According to r²SCAN, Pu2ZnGa3 (space group P6/mmm) has a site magnetic moment (max.) of 5.18 μB, a magnetization of 1.12 T, an abs(P(E_F)) of 64 % and an E(lowest non-FM order) − E(FM) of 68 meV per magnetic atom.
At the r²SCAN+U level, the scandium vanadium oxide ScV2O6 (space group P2_1/c) (remark: the magnetic order is undecided) shows a site magnetic moment (max.) of 0.71 μB, a magnetization of 0.13 T and an E(lowest non-FM order) − E(FM) of 1 meV per magnetic atom.
At the r²SCAN level, the Fe-Ni compound Fe2Ni5 (space group C2/c) shows a site magnetic moment (max.) of 3.08 μB, a magnetization of 1.46 T, an abs(P(E_F)) of 67 % and an E(lowest non-FM order) − E(FM) of 46 meV per magnetic atom.
According to r²SCAN+U, the calcium chromium oxide CaCr2O6 (space group C2/m) has a site magnetic moment (max.) of 1.03 μB, a magnetization of 0.22 T and an E(lowest non-FM order) − E(FM) of 2 meV per magnetic atom.
At the r²SCAN+U level, BaMo2(PO4)3 (space group Cc) shows a site magnetic moment (max.) of 1.73 μB, a magnetization of 0.00 T and an E(lowest non-FM order) − E(FM) of -2.6 meV per magnetic atom.
According to r²SCAN, the Ca-Lu-Co compound CaLu2Co9 (space group R-3m) has a site magnetic moment (max.) of 1.99 μB, a magnetization of 0.91 T, an abs(P(E_F)) of 58 % and an E(lowest non-FM order) − E(FM) of 95 meV per magnetic atom.
According to r²SCAN+U, Li3V2(HPO4)2(PO4)2 (space group P1) (remark: the magnetic order is undecided) has a site magnetic moment (max.) of 1.53 μB, a magnetization of 0.13 T and an E(lowest non-FM order) − E(FM) of 1 meV per magnetic atom.
According to r²SCAN, the samarium chromium oxide SmCrO4 (space group I4_1/amd) (remark: 4f moments left out; the magnetic order is undecided) has a site magnetic moment (max.) of 0.76 μB, a magnetization of 0.14 T, an abs(P(E_F)) of 100 % and an E(lowest non-FM order) − E(FM) of 1 meV per magnetic atom.
According to r²SCAN, MnFe4SiB2 (space group I4/mcm) has a site magnetic moment (max.) of 2.59 μB, a magnetization of 1.63 T, an abs(P(E_F)) of 18 % and an E(lowest non-FM order) − E(FM) of 53 meV per magnetic atom. Experiment gives MnFe4SiB2 (alloy, tetragonal Cr5B3 type, I4/mcm) a saturation moment per atom of 1.065 μB (5 K, SQUID magnetometry).
At the r²SCAN level, Y2Mo2O7 (space group Fd-3m) shows a site magnetic moment (max.) of 1.14 μB, a magnetization of 0.34 T, an abs(P(E_F)) of 100 % and an E(lowest non-FM order) − E(FM) of 31 meV per magnetic atom.
According to r²SCAN+U, Cu3Mg2O5 (space group Cmmm) has a site magnetic moment (max.) of 0.57 μB, a magnetization of 0.00 T and an E(lowest non-FM order) − E(FM) of -142 meV per magnetic atom.
According to r²SCAN, the magnesium cobalt oxide Mg2Co3O8 (space group C2/m) (remark: the magnetic order is undecided) has a site magnetic moment (max.) of 0.74 μB, a magnetization of 0.28 T and an E(lowest non-FM order) − E(FM) of 0.0 meV per magnetic atom.
At the r²SCAN level, β-Ti3Au (space group Pm-3n) shows a site magnetic moment (max.) of 0.28 μB, a magnetization of 0.00 T, an abs(P(E_F)) of 0.00 % and an E(lowest non-FM order) − E(FM) of -4 meV per magnetic atom.
At the r²SCAN level, the strontium indium nitride Sr6In2N (space group Fm-3m) shows a site magnetic moment (max.) of 0.31 μB, a magnetization of 0.09 T and an abs(P(E_F)) of 31 %.
At the r²SCAN level, BaAg(SO4)2 (space group C2/m) shows a site magnetic moment (max.) of 0.45 μB, a magnetization of 0.00 T and an E(lowest non-FM order) − E(FM) of -33 meV per magnetic atom.
At the r²SCAN level, the V-Al-Sn compound V4AlSn (space group P3m1) shows a site magnetic moment (max.) of 2.01 μB, a magnetization of 0.18 T and an abs(P(E_F)) of 45 %.
According to r²SCAN, Fe5Rh4Ge (space group C2/m) has a site magnetic moment (max.) of 3.32 μB, a magnetization of 1.66 T, an abs(P(E_F)) of 46 % and an E(lowest non-FM order) − E(FM) of 61 meV per magnetic atom.
At the r²SCAN level, the Sr-Ni-Zn compound Sr4NiZn3 (space group Pm) (remark: the magnetic order is undecided) shows a site magnetic moment (max.) of 0.06 μB, a magnetization of 0.00 T and an abs(P(E_F)) of 4 %.
According to r²SCAN, the Fe-Ni compound Fe2Ni (space group Cmcm) has a site magnetic moment (max.) of 3.05 μB, a magnetization of 2.20 T, an abs(P(E_F)) of 34 % and an E(lowest non-FM order) − E(FM) of 97 meV per magnetic atom.
At the r²SCAN level, the strontium copper neptunium sulfide Sr2Cu2NpS5 (space group C2/m) (remark: the magnetic order is undecided) shows a site magnetic moment (max.) of 3.00 μB, a magnetization of 0.00 T and an E(lowest non-FM order) − E(FM) of -1 meV per magnetic atom.
At the r²SCAN level, the Ti-Mo compound Ti5Mo3 (space group C2/m) (remark: the magnetic order is undecided) shows a site magnetic moment (max.) of 0.20 μB, a magnetization of 0.00 T, an abs(P(E_F)) of 0.00 % and an E(lowest non-FM order) − E(FM) of 0.0 meV per magnetic atom.
At the r²SCAN level, the Ce-Zn-Bi compound Ce2ZnBi4 (space group P-4m2) (remark: the magnetic order is undecided) shows a site magnetic moment (max.) of 1.02 μB, a magnetization of 0.00 T, an abs(P(E_F)) of 0.00 % and an E(lowest non-FM order) − E(FM) of -3 meV per magnetic atom.
At the r²SCAN level, the Ti-Ta-Os compound Ti4TaOs (space group P3m1) shows a site magnetic moment (max.) of 0.34 μB, a magnetization of 0.02 T and an abs(P(E_F)) of 17 %.
According to r²SCAN, the calcium cobalt germanide CaCo2Ge2 (space group I4/mmm) has a site magnetic moment (max.) of 1.28 μB, a magnetization of 0.00 T, an abs(P(E_F)) of 0.00 % and an E(lowest non-FM order) − E(FM) of -9 meV per magnetic atom.